DFT results

compound; symmetry; case; experimental value; method; remark; result
DyCuAl; P6̄2m; -; -; DFT (r2SCAN); -; cell volume per atom 19 Å^3/atom
Mg₄CdS₅; R3m; -; -; hybrid DFT (HSE06); -; magnetic moment 0.0 Bohr magnetons per atom
Ca₂Cu₂Sn; Cmmm; -; -; DFT (r2SCAN); -; enthalpy of formation -0.3 eV per atom
Hf7ZrO16; P-1; (11-3) surface; -; DFT (r2SCAN); -; IP 6.8 eV
MnPd₄Al₃; R3̄m; -; -; DFT (r2SCAN); -; K0 161 GPa
MgZnNiMnTi₄O₁₂; P1; -; -; DFT (HSE06); -; HSE06 band gap before the G0W0 quasiparticle correction 3.41 eV
Ti₂N₂F; I4/mmm; -; -; DFT (r2SCAN); -; "r2SCAN logarithmically averaged phonon energy ħω_log 38.7 meV; clean-limit London penetration depth (r2SCAN) 57 nm; intrinsic coherence length ξ0 from r²SCAN 56 nm; Fermi-surface variation of the superconducting energy gap Δ calculated with r2SCAN 71 %; λ⟨ω²⟩ (r2SCAN) 1233 meV²"
Ti6Ge5; Ibam; (011) surface; -; DFT (r2SCAN); -; specific surface energy 1.7 J/m2
Cs₃Ag₃As₂; R3̄m; -; -; GLLB-SC; -; computed minimum direct gap minus fundamental gap from GLLB-SC 0.12 eV
V₄Al₂CN; P3̄m1; (011̄1) surface plane; -; DFT (r2SCAN); -; specific surface energy 2.4 J/m2
Ta₄AlC₃ MAX phase; -; compare: mixture; volume 12.64 Å³/atom (293 K, diffraction); RPBE; -; "V_RPBE 13.10 Å^3/atom; RPBE formation energy -0.555 eV per atom"
Ti₂VIn; P4/mmm; -; -; DFT-PBEsol; -; K0 126 GPa
CuMnVO₄; Cmcm; -; -; r2SCAN+U; -; K0 122 GPa
TiGeSi; C2/c; (11-1) surface; -; DFT (r2SCAN); -; work function 4.4 eV
Ti₃O₃N₂; Cmcm; -; -; hybrid DFT (HSE06); -; cell volume per atom 11 Å^3/atom
Na2SiTeO6; R3; -; -; DFT (r2SCAN); -; computed band gap Eg 4.1 eV
Zr15VO32; P1; -; -; r2SCAN+U; the magnetic order is undecided; "highest magnetic moment on any atom 0.77 μ_B; saturation magnetisation μ_0M_s 0.02 T; energy advantage of parallel spin alignment over the best alternative arrangement 0.0 meV per magnetic atom"
BiMoO₄; Pna2₁; -; -; hybrid DFT (HSE06); -; computed band gap Eg 0.3 eV
nickeline (NiAs); P63/mmc; -; -; DFT (r2SCAN); -; K0 149 GPa
Ti₃C₂S; P6₃/mmc; -; -; DFT (r2SCAN); -; enthalpy of formation -1.3 eV per atom
Si7C; P-43m; -; -; DFT (r2SCAN); -; "G-modulus 81 GPa; E 197 GPa"
Fe₃Pd₁₃; Amm2; (1 1 1) surface plane; -; DFT (r2SCAN); -; specific surface energy 1.6 J/m2
FeCo₃B₄; Pm; -; -; DFT (r2SCAN); the magnetic order is undecided; "highest magnetic moment on any atom 1.67 μ_B; saturation magnetisation μ_0M_s 0.20 T; absolute DOS spin polarization at EF 52 %; energy advantage of parallel spin alignment over the best alternative arrangement 1 meV per magnetic atom"
BaMn₂Fe₄O₁₁; Cc; -; -; r2SCAN+U; -; "highest magnetic moment on any atom 3.95 μ_B; saturation magnetisation μ_0M_s 0.36 T; energy advantage of parallel spin alignment over the best alternative arrangement -150 meV per magnetic atom"